When BaLaZn2Si2 [P-3m1] is calculated with DFT (PBEsol), the cell volume per atom is 23.7 Å³/atom.
We ran SevenNet-l3i5 (machine-learned potential) on Fe3RuPt8 [C2/m] (remark: not the ground state; doubtful: it relaxed to a cell whose proportions differ from the given one's by over 8%) and found that its cell volume per atom is 14.5 Å³/atom.
Experimentally, HgCrF6 (R-3) has a volume of 13.54 Å³/atom (diffraction). When HgCrF6 [R-3] is calculated with PET-OMat-S (machine-learned potential), the cell volume per atom is 15.5 Å³/atom.
When CdZn4Te5 [R3m] is calculated with HSE06 hybrid DFT, the cell volume per atom is 30.2 Å³/atom.